HSE06 run on alpha-N4Si3, Li_Si (site 1 of 2), 1 out of 24 finished: computed maximum bandgap in the neighbourhood of the Fermi energy = 4.066 eV, computed energy separation between the highest filled and lowest empty states = 1.226 eV, total spin magnetic moment of the cell = 3 μB, highest spin moment of any atom = 0.582 μB; vs expt.: undoped N4Si3 (P31c): optical gap = 5.6 eV (powder, diffuse reflectance edge)
r2SCAN+SOC run on Ti3Nb2Al2C3 (R-3m), neutral Ti-on-Al antisite, 40-atom cell finished: density of states N(E) averaged over approximately E_F ± 0.4 eV = 0.401 states/eV per atom
r2SCAN run on BaCaO6RuSr (F-43m) (remark: not the ground state; doubtful: the cell and its end members may not have kept one structure) finished: excess enthalpy over a mechanical mixture of Fm-3m Ba2CaRuO6 and Fm-3m Sr2CaRuO6 = 3.518 meV per atom
HSE06 run on AsCsF4 (C2) (remark: doubtful) finished: directionally averaged hole effective mass (harmonic mean) = 5.621 m0
r2SCAN run on GaIn6N7 (R-3), Ti_In, 1 out of 12 finished: unit cell dimension a = 8.639 Å, c lattice constant = 7.983 Å, mean distance between the dopant and its 6 nearest neighbours = 2.205 Å, relative change in volume per atom = 0.432 %
WC run on B-O5Ta2, Se_Ta, 1 out of 12 finished: computed maximum bandgap in the neighbourhood of the Fermi energy = 2.225 eV, computed energy separation between the highest filled and lowest empty states = 0.000 eV; vs expt.: O5Ta2 (phase not stated): band gap = 4.0 eV (n-type)
r2SCAN run on (101)-oriented IrPtZr4 surface (P4/mcc), film thickness 4.2 Å finished: density of states N(E) averaged over approximately E_F ± 0.2 eV = 1.168 states/eV per atom
PBEsol run on CsSbSn (P63mc) finished: computed minimum vertical band gap = 0.430 eV
r2SCAN run on (100)-oriented Cd4HgSe5 surface (I-4m2), film thickness 8.6 Å finished: ionization potential (IP) = 5.87 eV
r2SCAN run on CaFeNiAs2 (I-4m2) (remark: not the ground state) finished: density of states N(E) averaged over approximately E_F ± 0.2 eV = 0.531 states/eV per atom, spin polarisation near the Fermi level = -17.35 %, highest spin moment of any atom = 2.491 μB
HSE06 run on (100)-oriented AgLiMoO4 surface (I-4), film thickness 10.1 Å finished: ionization potential (IP) = 8.06 eV
PBEsol run on Cu3Ga4La (P4/mmm), neutral Cu_Ga, calculated in a cell of 32 atoms finished: density of states N(E) averaged over approximately E_F ± 0.4 eV = 0.449 states/eV per atom
r2SCAN run on AuCu7 (P-6m2) (remark: doubtful) finished: ΔE_mix vs. P63/mmc Cu and P63/mmc Au = -3.988 meV per atom
HSE06 run on NbCoSi (P4/nmm), (001) surface, 6.2 Å film finished: computed energy gap = 0.00 eV
r2SCAN run on AlBaFGe (P4/nmm), neutral Cu_i, calculated in a cell of 32 atoms (remark: doubtful) finished: total spin magnetic moment of the cell = 0.178 μB, highest spin moment of any atom = 0.013 μB
HSE06 run on Ca12Sn2SiGeO4 (Pmm2) finished: excess enthalpy over a mechanical mixture of Pmma Ca6SnGeO2 and Pmma Ca6SnSiO2 = 0.015 meV per atom
HISS run on (11-20)-oriented Co2Fe3Ni surface (P3m1), film thickness 4.9 Å (remark: not the ground state; doubtful: it includes the strain energy of another functional's geometry) finished: E_surf = 1.35 J m-2
GAM run on α-AlBr4Cu (remark: doubtful: it includes the strain energy of another functional's geometry) finished: ΔE_f = -0.77 eV per atom
HSE06 run on (10-10)-oriented Au2CNV4 surface (P-3m1), film thickness 10.1 Å (remark: doubtful: it includes the strain energy of another functional's geometry) finished: E_surf = 2.50 J m-2
PBEsol run on Y2Cr3FeCo2C2 (Fmmm) (remark: not the ground state) finished: theoretical density = 7.203 g/cm3, average nearest-neighbor distance = 2.126 Å, unit cell dimension a = 7.776 Å, b = 7.906 Å, c lattice constant = 7.973 Å, mean separation ⟨d⟩ between iron and its 2 closest neighbors = 1.941 Å
r2SCAN+rVV10 run on As5In5SbZn (Fmm2), dopant pair: middle (remark: doubtful: the reference from which the result counts may be unsound) finished: binding energy E_b of the defect pair (negative for attraction) = -0.043 eV
r2SCAN run on Cu4DyIn (F-43m), Y_Dy, 1 out of 4 finished: density of states N(E) averaged over approximately E_F ± 0.4 eV = 0.633 states/eV per atom, spin polarisation near the Fermi level = -61.39 %, total spin magnetic moment of the cell = 14.64 μB, highest spin moment of any atom = 4.741 μB
LDA run on InPd3Ti2 (P-3m1), Sc_Ti (next to 3 In, 8 Pd and 3 Ti), 1 out of 12 finished: density of states N(E) averaged over approximately E_F ± 0.4 eV = 0.961 states/eV per atom
PBEsol run on (101)-oriented Mo3Ta2V surface (P4/mmm), film thickness 6.0 Å finished: vacuum work function = 3.88 eV
SG4 run on InTa3 (Pm-3n) finished: density of states N(E) averaged over approximately E_F ± 0.4 eV = 1.223 states/eV per atom
r2SCAN+D3(BJ) run on AlB7N4P4 (Cm) finished: unit cell dimension a = 26.66 Å, b = 2.611 Å, c lattice constant = 5.034 Å, theoretical density = 2.693 g/cm3, average nearest-neighbor distance = 1.617 Å, lattice parameter β (conventional cell) = 95.88 °
PBEsol run on MnO4Ti (Cccm), neutral Ti_Mn, 36-atom cell, chemical potentials of the pure elements finished: defect formation enthalpy ΔH_f = -4.02 eV
PBEsol run on (101)-oriented GaNb4Sb2 surface (I4/mcm), film thickness 8.9 Å finished: density of states N(E) averaged over approximately E_F ± 0.2 eV = 0.689 states/eV per atom
r2SCAN+SOC run on AgCu8NiPt2 (P2/m), neutral V_Cu (site 5 of 5), 24-atom cell, chemical potentials of the pure elements (remark: doubtful: it includes the strain energy of another functional's geometry) finished: defect formation enthalpy ΔH_f = 1.43 eV
r2SCAN run on Ga3IrSc3 (C2/m), Sn_Ga (next to 1 Ga and 3 Ir), 1 out of 18 finished: energy of substitution = 0.42 eV
BEEF-vdW run on PtRh2 (Pnma), neutral V_Rh (site 1 of 2), 24-atom supercell, Rh-rich conditions (remark: doubtful: it includes the strain energy of another functional's geometry) finished: defect formation enthalpy ΔH_f = 1.01 eV
r2SCAN+rVV10 run on Ga4P3As (R3m), neutral Ga vacancy (site 5 of 8), 48-atom cell (remark: doubtful) finished: computed maximum bandgap in the neighbourhood of the Fermi energy = 1.136 eV; vs expt.: GaP0.75As0.25 (alloy, F-43m): band gap = 2.12 eV (300 K, indirect, single-crystal epitaxial film, optical measurement)